Task: estimate the DFT (PBE) result for ZrRuC (#189).
Answer: lattice constant a 6.317 Å, lattice constant c 3.303 Å, density 8.918 g/cm³ and mean distance to the nearest neighbour 2.381 Å

Q: What does DFT (PBEsol) give for Zr2SiGeO8 (#47) (-0.5% biaxial strain in the (010) plane)?
A: The lattice constant a is 3.007 Å, the lattice constant b is 6.522 Å, the lattice constant c is 6.605 Å, the density is 5.271 g/cm³, the mean distance to the nearest neighbour is 1.917 Å and the shortest distance from Zr to its first shell of neighbours is 1.993 Å.

Q: What does PBE+U give for Li2CoOF3 (C2/m)?
A: The lattice constant a is 10.33 Å, the lattice constant b is 5.821 Å, the lattice constant c is 5.834 Å and the β of the conventional cell is 123.6 °.

Task: estimate the DFT (PBE) result for double perovskite Ba2LiOsO6 (+0.75% biaxial strain in the (111) plane).
Answer: lattice constant a 8.230 Å, density 6.766 g/cm³, mean distance to the nearest neighbour 2.140 Å, shortest distance from O to its first shell of neighbours 1.916 Å, longest distance from O to its first shell of neighbours 1.916 Å and strain normal to the (111) plane -0.393 %
Measurements on unstrained Ba2LiOsO6 (Fm-3m) find a = 8.105 Å (diffraction).

Task: estimate the r2SCAN+D3(BJ) result for PHF2 (#19) (at 6 GPa).
Answer: lattice constant a 3.910 Å, lattice constant b 5.676 Å, lattice constant c 7.026 Å, density 2.981 g/cm³, mean distance to the nearest neighbour 1.501 Å and shortest distance from H to its first shell of neighbours 1.390 Å

Task: estimate the PBE+D3(BJ) result for Hf2TiS3Se3 (#156).
Answer: lattice constant a 3.598 Å, lattice constant c 17.50 Å, density 6.245 g/cm³ and mean distance to the nearest neighbour 2.543 Å

Task: estimate the DFT (r2SCAN) result for SbTiNbO6 (#2).
Answer: lattice constant a 4.848 Å, lattice constant b 5.511 Å, lattice constant c 8.640 Å, density 5.376 g/cm³, mean distance to the nearest neighbour 1.903 Å and shortest distance from Ti to its first shell of neighbours 1.792 Å

Task: estimate the DFT (PBEsol) result for PtAu (#123) (-0.5% biaxial strain in the (110) plane).
Answer: lattice constant a 2.817 Å, lattice constant c 4.012 Å, density 20.46 g/cm³, mean distance to the nearest neighbour 2.817 Å, shortest distance from Au to its first shell of neighbours 2.817 Å and longest distance from Au to its first shell of neighbours 2.836 Å

Q: What does DFT (PBE) give for La2PbSnO6 (#148) (+1.2% uniaxial strain along [11-20])?
A: The lattice constant a is 6.212 Å, the lattice constant c is 14.81 Å, the density is 6.982 g/cm³, the mean distance to the nearest neighbour is 2.206 Å, the shortest distance from La to its first shell of neighbours is 2.357 Å and the longest distance from La to its first shell of neighbours is 2.614 Å.

Q: What does DFT (PBE) give for Mn2GaAlSn2 (P4mm) (spins alternating (001) planes)?
A: The lattice constant a is 4.153 Å, the lattice constant c is 6.241 Å, the density is 6.851 g/cm³ and the mean distance to the nearest neighbour is 2.664 Å.

Task: estimate the DFT (r2SCAN) result for IrPtGe2 (#31) (+0.8% biaxial strain in the (001) plane).
Answer: lattice constant a 3.711 Å, lattice constant b 5.596 Å, lattice constant c 6.185 Å, density 13.77 g/cm³, mean distance to the nearest neighbour 2.476 Å and shortest distance from Ir to its first shell of neighbours 2.489 Å

Q: What does DFT (PBEsol) give for CsW3O9 (#191)?
A: The lattice constant a is 7.423 Å, the lattice constant c is 3.826 Å, the density is 7.533 g/cm³, the mean distance to the nearest neighbour is 2.025 Å, the shortest distance from Cs to its first shell of neighbours is 3.330 Å and the longest distance from Cs to its first shell of neighbours is 4.176 Å.

Task: estimate the DFT (PBEsol) result for VW2Ge3Si3 (#8) (-4.5% biaxial strain in the (001) plane).
Answer: lattice constant a 11.98 Å, lattice constant b 3.089 Å, lattice constant c 7.921 Å, density 10.30 g/cm³, mean distance to the nearest neighbour 2.491 Å and shortest distance from Ge to its first shell of neighbours 2.506 Å

Q: What does DFT (r2SCAN) give for Al2Cu (P4/mmm)?
A: The lattice constant a is 4.087 Å, the lattice constant c is 2.848 Å, the density is 4.102 g/cm³ and the mean distance to the nearest neighbour is 2.491 Å.
Measurements on Al2Cu (θ, I4/mcm) find a density of 4.36 g/cm³.

Task: estimate the DFT (PBE) result for InAlO3 (R3m).
Answer: lattice constant a 3.276 Å, lattice constant c 18.15 Å, density 5.603 g/cm³ and mean distance to the nearest neighbour 1.957 Å

Task: estimate the DFT (PBE) result for RuCoNi2Al4 (#166).
Answer: lattice constant a 4.121 Å, lattice constant c 20.26 Å, density 6.444 g/cm³, mean distance to the nearest neighbour 2.495 Å, shortest distance from Ru to its first shell of neighbours 2.540 Å and longest distance from Ru to its first shell of neighbours 2.570 Å

Q: What does DFT (PBE) give for potassium telluride (K2Te) (#225)?
A: The lattice constant a is 8.237 Å, the density is 2.446 g/cm³, the mean distance to the nearest neighbour is 3.567 Å, the shortest distance from K to its first shell of neighbours is 3.567 Å and the longest distance from K to its first shell of neighbours is 3.567 Å.
In experiments on it, a = 8.15 Å (fluorite, X-ray diffraction) and the density is 2.52 g/cm³ (fluorite, pycnometric).

Q: What does DFT (PBEsol) give for WCr3O8 (#65)?
A: The lattice constant a is 6.332 Å, the lattice constant b is 6.469 Å, the lattice constant c is 5.851 Å, the density is 6.483 g/cm³, the mean distance to the nearest neighbour is 1.912 Å and the shortest distance from Cr to its first shell of neighbours is 1.896 Å.

Task: estimate the DFT (r2SCAN) result for Ge3Si5 (#38) (+1.5% biaxial strain in the (001) plane).
Answer: lattice constant a 3.963 Å, lattice constant b 7.919 Å, lattice constant c 10.90 Å, density 3.477 g/cm³, mean distance to the nearest neighbour 2.392 Å and shortest distance from Ge to its first shell of neighbours 2.403 Å

Task: estimate the rev-vdW-DF2 result for NbW2Mo3S6Se6 (#189) (+1.5% uniaxial strain along [0001]).
Answer: lattice constant a 5.651 Å, lattice constant c 12.72 Å, density 6.677 g/cm³, mean distance to the nearest neighbour 2.482 Å, shortest distance from W to its first shell of neighbours 2.425 Å and longest distance from W to its first shell of neighbours 2.425 Å

Q: What does DFT (PBEsol) give for Zn8S7Te (#156) (+2.4% uniaxial strain along [11-20])?
A: The lattice constant a is 3.846 Å, the lattice constant c is 25.11 Å, the density is 4.445 g/cm³, the mean distance to the nearest neighbour is 2.337 Å, the shortest distance from Zn to its first shell of neighbours is 2.294 Å and the longest distance from Zn to its first shell of neighbours is 2.615 Å.

Task: estimate the DFT (PBEsol) result for Hg4Cr2As3I3 (#6).
Answer: lattice constant a 7.601 Å, lattice constant b 4.518 Å, lattice constant c 10.52 Å, density 6.952 g/cm³, mean distance to the nearest neighbour 2.571 Å and β of the conventional cell 91.73 °

Q: What does DFT (PBEsol) give for Zr5Al2C3 (#166)?
A: The lattice constant a is 3.301 Å, the lattice constant c is 51.42 Å, the density is 5.606 g/cm³, the mean distance to the nearest neighbour is 2.424 Å, the shortest distance from C to its first shell of neighbours is 2.239 Å and the longest distance from C to its first shell of neighbours is 2.366 Å.

Task: estimate the DFT (PBEsol) result for MgZn2O3 (#156).
Answer: lattice constant a 3.256 Å, lattice constant c 15.50 Å, density 4.739 g/cm³, mean distance to the nearest neighbour 1.973 Å and shortest distance from Zn to another atom 1.975 Å